copper gallium sulfide (space group Pna2₁) by DFT (r2SCAN) => volume 18.6 Å^3/atom [experiment: CuGaS2 (I-42d): volume = 18.72 Å³/atom (diffraction)]
K₃BP₂ (space group P4₂/mnm) by DFT (r2SCAN) => ΔHf -0.45 eV per atom
ordered InSb₀.₂₅P₀.₇₅ (space group P4̄m2), gap: HSE06, wavelength: 589, thickness: 500 by DFT (r2SCAN) => calculated Kane parameter Ep for the transition across the lowest direct bandgap 4.39 eV
Li2BeBr4 (space group I-42m) by DFT (PBE) => ΔHf -1.34 eV per atom
Pa₂SrO₆ (space group Cmmm) by DFT (r2SCAN) => volume 13.5 Å^3/atom
Ru₂Th (space group P6₃/mmc) by DFT (PBEsol) => density ρ 13.30 g/cm^3, total DOS at the Fermi energy 1.35 per eV per atom
Cu4Au3 (space group R-3m) by DFT (r2SCAN) => incompressibility 143 GPa
RbNiI3 (space group P63/mmc) by r2SCAN+rVV10 => volume 35.3 Å^3/atom
La2YBC3 (space group P4/mmm) by DFT (r2SCAN) => ΔHf -0.41 eV per atom
GaMn₄LiAs₄ (space group I4̄2m) by hybrid DFT (HSE06) => calculated smallest valence-to-conduction band separation at the same k-point 1.30 eV
IrRhNb₆ (space group Pm3̄) by DFT (r2SCAN) => magnetic moment 0.00 μB/atom
CsGaCl4 (space group I41/a) by hybrid DFT (HSE06) => calculated smallest valence-to-conduction band separation at the same k-point 6.05 eV
W₅Na₄O₁₆ (space group I4/mmm) by DFT (r2SCAN) => volume 12.0 Å^3/atom
AcRa₂SbO₆ (space group C2/m) by hybrid DFT (HSE06) => volume 17.2 Å^3/atom
Ni₇B₃ (space group P6₃mc) by DFT (r2SCAN) => magnetic moment 0.00 μB/atom
Re₂TaSc (space group Fm3̄m) by DFT (r2SCAN) => ΔHf -0.21 eV per atom